Computed values

Within rSCAN, rock-salt magnesia (under 3 GPa pressure) is found to have a calculated smallest valence-to-conduction band gap at the same k-point of 5.795 eV. As measured, MgO (rock-salt, Fm-3m) at ambient pressure has a band gap of 8.0 eV (approximate value).
Within DFT-LDA, a sheet of Bi1 Mn1 Sb1 Te4 is found to have a largest local magnetic moment (spin contribution) of 4.037 Bohr magnetons.
Within DFT (PBE), tetragonal Si9 Sn1 (space group I$\bar{4}$m2) (remark: doubtful: it includes the strain energy of another functional's geometry) is found to have a ΔE$_{f}$ of 0.1 eV atom⁻¹.
tetragonal C2 La6 Sn1 Zn1 (space group P4/mmm) was studied in DFT-LDA, where its electronic density of states near the Fermi level (within about 0.2 eV) equals 0.969 states/eV per atom.
Sc2Pd3Al3 (space group P-4m2) (+2.25% biaxial strain in the (001) plane) was studied in r2SCAN meta-GGA, where its cell volume per atom equals 17 Å³ per atom.
zinc-blende indium monobismuthide was studied in DFT (PBE) (remark: doubtful), where its electronic density of states near the Fermi level (within about 0.2 eV) equals 0.078 states/eV per atom.
tetragonal Ga1 Na1 Te2 (space group I4/mcm) (in the unit cell of NaInTe$_{2}$) was studied in DFT (PBEsol) (remark: doubtful: the gap is so narrow that the bands may be inverted), where its directionally averaged hole effective mass (harmonic mean) equals 0.484 m0.
Within PBE+D3(BJ), trigonal Pt2 Se4 Te2 V1 (space group P$\bar{3}$m1) is found to have a ΔE$_{f}$ of -0.4 eV atom⁻¹.
Within DFT (PBEsol), trigonal S2 Te1 Zn3 (space group P3m1) is found to have a ΔE$_{f}$ of -0.6 eV atom⁻¹.
Within DFT (PBEsol), trigonal C2 Nb1 Ta1 (space group P3m1) is found to have an electronic density of states near the Fermi level (within about 0.4 eV) of 0.423 states/eV per atom.
Within SevenNet-l3i5 (machine-learned potential), CaAl2Si2 (space group P-3m1) is found to have a cell volume per atom of 21 Å³ per atom. Measurements on it find a volume of 21.11 Å³/atom (diffraction).
Within PET-OMat-S (machine-learned potential), cubic Au1 In3 (space group Pm$\bar{3}$n) is found to have a ΔE$_{f}$ of 0.0 eV atom⁻¹.
tetragonal O1 S1 Sn1 (space group P$\bar{4}$m2) was studied in PBE+D3(BJ), where its calculated smallest valence-to-conduction band gap at the same k-point equals 0.709 eV.
Within rev-vdW-DF2, trigonal Ge2 Sb1 Sc1 Te5 (space group P3m1) is found to have a crystal density of 6.016 g/cc, an average nearest-neighbor distance of 2.932 Å, an a-axis lattice constant of 4.215 Å, a c of 17.04 Å and a ⟨d⟩ from the Sc site to its 6 NNs of 2.951 Å.
Within DFT (PBEsol), a sheet of Re1 S1 Se1 (in the unit cell of VSSe) is found to have a calculated energy band gap of 0.0 eV.
orthorhombic Ga1 In2 Se3 (space group Immm) was studied in PET-MAD-S 1.6 (machine-learned potential), where its bulk modulus equals 45 GPa.